{"formula": "MnPd4Zn", "sg": "P2_1/m", "xc": "PBE", "remark": "not the ground state", "net spin moment [μB per atom]": 0.8}
{"formula": "Li2SiO3", "sg": "Cmc21", "case": "neutral O interstitial, 48-atom cell, from the pure elements", "xc": "PW91", "remark": "doubtful: it includes the strain energy of another functional's geometry", "formation energy [eV]": 2.2}
{"formula": "In2AlN3", "sg": "Imm2", "case": "(010) surface, 10.2 Å film", "xc": "PBE", "computed VBM–CBM gap [eV]": 0.7}
{"formula": "MoO3-II", "sg": "P2_1/m", "case": "isolated sheet, 1L", "xc": "WC", "computed VBM–CBM gap [eV]": 1.7, "experiment": "bulk MoO3 (orthorhombic layered, Pnma): band gap = 3.0 eV"}
{"formula": "W2Mo5", "sg": "C2/m", "case": "(001) surface, 5.2 Å film", "xc": "PBEsol", "workfunction [eV]": 4.0}
{"formula": "InGaAlN3", "sg": "Cm", "case": "neutral Ga vacancy (site 2 of 2), 36 atoms per supercell", "xc": "PBE", "highest spin magnetic moment among all atomic sites [μB]": 0.435}
{"formula": "MnS2", "sg": "Pa-3", "case": "(001) surface, slab thickness = 8.3 Å", "xc": "PBE", "net spin moment [μB per atom]": 0.8}
{"formula": "MgSc2V2Cd", "sg": "Cmmm", "case": "(100) surface, slab thickness = 5.7 Å", "xc": "PET-OMat-S (machine-learned potential)", "specific surface energy [J/m2]": 1.2}
{"formula": "NbO", "case": "(110) surface slab, thickness of about 8 Å, with substitution of the outermost Nb by Sb", "xc": "PBEsol", "workfunction [eV]": 3.4}
{"formula": "Cd2PCl", "sg": "P3m1", "case": "(11-20) surface, slab thickness = 4.3 Å", "xc": "PBE", "specific surface energy [J/m2]": 0.2}
{"formula": "HgBa2CuO4", "sg": "P4/mmm", "case": "Sb dopant on a Hg site, 1/4 substitution", "xc": "r2SCAN", "remark": "doubtful: it includes the strain energy of another functional's geometry", "energy of substitution [eV]": -0.5}
{"formula": "FeSe", "sg": "P4/nmm", "case": "isolated sheet, 1L", "xc": "PBE", "remark": "doubtful: it includes the strain energy of another functional's geometry", "E_f [eV per atom]": -0.2}
{"formula": "GeSb2Se4", "case": "neutral antisite Se on the Ge sublattice in a sheet, supercell size: 28 atoms, reference: pure elements", "xc": "vdW-DF-C09", "remark": "doubtful: it includes the strain energy of another functional's geometry", "formation energy [eV]": 1.2}
{"formula": "Ge", "case": "(001) surface, d_slab = 10.1 Å, hydrogen termination", "xc": "PBEsol", "ionisation energy [eV]": 4.7}
{"formula": "W2MoC3", "sg": "P-6m2", "case": "neutral antisite Mo on the W sublattice, 24 atoms per supercell", "xc": "PBEsol", "mean density of states in a window of roughly ±0.4 eV centred on EF [states/eV per atom]": 0.190}
{"formula": "wurtzite AlN", "sg": "P63mc", "case": "(10-10) surface, 8.1 Å film", "xc": "MEAM (force field)", "specific surface energy [J/m2]": 1.6}
{"formula": "CoNiB2", "sg": "Amm2", "case": "(010) surface, slab thickness = 7.2 Å", "xc": "PBEsol", "workfunction [eV]": 5.1}
{"formula": "Mn3Ir", "sg": "P6_3/mmc", "xc": "r2SCAN", "volume per atom [Å³/atom]": 11}
{"formula": "γ-P3N5", "xc": "MACE-MPA-0+D3(BJ) (machine-learned potential)", "E_f [eV per atom]": -0.4, "experiment": "P3N5 (phase not stated): formation enthalpy = -70.4 kcal/mol, or -0.382 eV/atom (from red P)"}
{"formula": "MgAl", "sg": "P2/m", "case": "Li substituting for Mg (13-fold site), 16.7% Li", "xc": "PBEsol", "lattice parameter along the a axis [angstrom]": 5.142, "cell length b [angstrom]": 2.992, "length of lattice vector c [angstrom]": 7.464, "average bond length at the dopant site (13 nearest neighbors) [angstrom]": 3.058, "ΔV/V (per-atom volumes) [%]": -3.237}
{"formula": "GeSi3C3Sn", "sg": "P3m1", "case": "In substituting for Ge, 1 in 4", "xc": "LDA", "remark": "doubtful: it includes the strain energy of another functional's geometry", "energy of substitution [eV]": 0.6}
{"formula": "theta-Al2Cu", "sg": "I4/mcm", "xc": "WC", "remark": "doubtful: it includes the strain energy of another functional's geometry", "E_f [eV per atom]": -0.2, "experiment": "formation enthalpy = -9.75 kcal/mol, or -0.141 eV/atom (298 K)"}
{"formula": "vacancy-ordered double perovskite K2TiCl6", "sg": "Fm-3m", "xc": "HSE03", "computed VBM–CBM gap [eV]": 3.1}
{"formula": "B4N3P", "sg": "R-3m", "case": "isolated sheet, 1L", "xc": "HSE06@PBE", "computed min. direct gap [eV]": 4.684}